[DFT-LDA] rhombohedral ZnIn₂S₄ in #160, +1.5% isotropic strain within the (0001) plane: strain energy = 3.524 meV atom⁻¹, mean in-plane normal stress in the tension-positive convention = 1.657 GPa
[GLLB-SC] CsMgBr₃ in #194: calculated Eg^dir = 7.574 eV
[r2SCAN meta-GGA] B₂NP in #156, P = 4 GPa (remark: without LO-TO splitting): ω_max(Γ) = 989 1/cm
[HSE06 hybrid DFT] Hf4CoPd in P4/mmm: formation energy from the elements = -0.44 eV per atom
[DFT (PBEsol)] ScGaBi2S6 in Pm: calculated bandgap = 0.73 eV
[DFT (PBEsol)] ordered AlP₀.₈As₀.₂ in #119: K0 = 84 GPa
[r2SCAN meta-GGA] In₂ScAlO₆ in #148: average electron effective mass = 0.35 m_e
[DFT (PBEsol)] NbAs in #129 (remark: without LO-TO splitting): ω_max(Γ) = 238 1/cm [measured: NbAs (I41md): highest zone-centre phonon 268 cm⁻¹ (at room temperature, by Raman spectroscopy, on a single crystal)]
[DFT (PBEsol)] KLu₂FeSe₆ in #148: magnetic moment = 0.23 μ_B/atom
[rSCAN] Ir₄PtAl₅ in #123: density of states N(E) averaged over approximately EF ± 0.2 eV = 0.179 states/eV per atom
[PET-OMat-S (machine-learned potential)] RuGaGe in #216: speed of sound (longitudinal, polycrystalline) = 4.246 km s⁻¹, S-wave velocity of the polycrystalline material = 1.487 km s⁻¹, ΘD (elastic) = 194.8 K
[HISS] ScAgGa in #187, +1.5% uniaxial deformation along [11̄00] (remark: without LO-TO splitting): ω_max(Γ) = 215 1/cm